| compound | space group | system | method | remark | result | observed |
|---|---|---|---|---|---|---|
| IrCu7 | P-6m2 | - | DFT-r2SCAN | - | density of states within about 0.2 eV of the Fermi level 0.407 states/eV per atom | - |
| TiReFe4 | #216 | - | WC | - | calculated band gap 0.00 eV | - |
| K2FeSe2 | #72 | - | DFT-r2SCAN | - | bulk modulus 25 GPa | - |
| NaScAsH | #186 | same cell size and shape as NaAlAsH | DFT-r2SCAN | - | shear modulus (Hill average) 11.94 GPa; Young's modulus (Hill average) 33.20 GPa; elastic constant C11 79.44 GPa; elastic constant C12 51.44 GPa; elastic constant C13 51.68 GPa | - |
| RuPt2Ni2Ga5 | #99 | under 6 GPa | DFT-PBEsol | - | density of states within about 0.2 eV of the Fermi level 0.404 states/eV per atom | - |
| V6RuCo | Pm-3 | - | DFT-PBEsol | without LO-TO splitting | top optical phonon 366 cm-1 | - |
| Ba3SiO | #74 | - | DFT (LDA) | - | calculated band gap 0.00 eV | Ba3SiO (orthorhombic inverse perovskite, Pnma): band gap = 0.62 eV (ceramic, 300 K, diffuse reflectance) |
| LiSmAu2P2 | P-3m1 | - | DFT-PBEsol | - | density 9.553 g/cm³; mean distance to the nearest neighbour 2.590 Å; lattice constant a 4.180 Å; lattice constant c 7.046 Å; mean distance from the Au site to its 7 nearest neighbours 2.683 Å | - |